Simulation summary

rock-salt TiC (space group No. 225) ((110) biaxial strain, ε∥ = +1.6%, ε⊥ = 0) was studied in MEAM (force field) (remark: without LO-TO splitting), where its ω_max(Γ) equals 705 cm⁻¹. Within PBEsol, GaBP2 (space group No. 156) (under biaxial strain of +3% in the (0001) plane) is found to have a stiffness matrix element C33 of 283.2 GPa, a stiffness matrix element C44 of 63.80 GPa, an E(ε) − E(0) of 20.49 meV atom⁻¹, an average in-plane normal stress (+ tensile, − compressive) of 6.939 GPa, a VRH Poisson's ratio of 0.182 and a longitudinal sound velocity vl (polycrystalline) of 7.247 km s⁻¹. c-BN ((111) biaxial strain, ε∥ = +2%, ε⊥ = 0) was studied in HSE06@PBE, where its computed direct band gap equals 10.21 eV. Experimentally, BN (hexagonal (h-BN), P63/mmc) has a smallest direct gap of 6.4 eV (film, 300 K, photocurrent spectroscopy). strontium calcium zinc nitride (SrCaZnN2) (space group No. 63) was studied in PBEsol, where its calculated density equals 4.258 g cm⁻³, its mean nearest-neighbour distance equals 2.069 angstrom, its lattice parameter along the a axis equals 5.251 angstrom, its unit-cell parameter b equals 12.59 angstrom, its lattice parameter c equals 5.219 angstrom and its mean nearest-neighbour (NN) distance of calcium for a coordination number of 5 equals 2.570 angstrom. face-centered cubic Pb was studied in PBE, where its bulk modulus B0 equals 40 GPa. When it is measured, the bulk modulus is 41 GPa. W3Ag (space group Cmmm) was studied in PBE, where its computed bandgap energy equals 0.0 eV. Within GW (G0W0@PBE), α-CsCl (space group No. 221) is found to have a computed bandgap energy of 7.8 eV. In experiments on CsCl (Pm-3m), the band gap is 8.3 eV. zinc-blende ZnTe was studied in LAK, where its computed bandgap energy equals 1.8 eV. In the lab, it shows a band gap of 2.28 eV (298 K).